DFT results

Within r²SCAN+rVV10, Fe2 Pd1 S4 (space group Imma) is found to have a calculated energy gap of 0.00 eV. Al1 Cu2 Fe1 O10 Sc4 (space group P-6m2) was studied in r²SCAN+U, where its calculated energy gap equals 1.48 eV. Fe1 Ga1 Ir1 (space group Imm2) was studied in r²SCAN+rVV10, where its calculated energy gap equals 0.00 eV. SrCu2O2 (space group I41/amd) (no spin) was studied in DFT (r2SCAN), where its calculated energy gap equals 2.12 eV. In experiments on SrCu2O2 (I41/amd), the band gap is 3.2 eV (p-type). Within DD-r²SCANH with spin-orbit coupling, Ba3 In4 O9 (space group R32) is found to have a calculated energy gap of 4.03 eV. Within hybrid DFT (HSE06), Bi1 Ir1 O6 Pt1 Rh1 (space group Cccm) is found to have a calculated energy gap of 0.00 eV. O4 P1 Y1 (space group P21/c) was studied in DD-r²SCANH with spin-orbit coupling, where its calculated energy gap equals 9.37 eV. Experiment gives O4 P1 Y1 (I41/amd) an optical gap of 8.55 eV (powder, 7 K, exciton peak in VUV luminescence excitation spectrum). BaAgCuTiSe4 (space group I-4) was studied in DFT (r2SCAN), where its calculated energy gap equals 0.50 eV. Within hybrid DFT (HSE06), Al1 In1 Mn1 Se4 (space group I-4) is found to have a calculated energy gap of 2.58 eV. N2 Ta1 (space group P-3m1) was studied in DFT (r2SCAN), where its calculated energy gap equals 0.23 eV. Ta2Ni3Si Laves phase was studied in DFT (r2SCAN), where its calculated energy gap equals 0.00 eV. Fe10 Ni7 O24 (space group P3m1) was studied in DFT (r2SCAN), where its calculated energy gap equals 0.00 eV.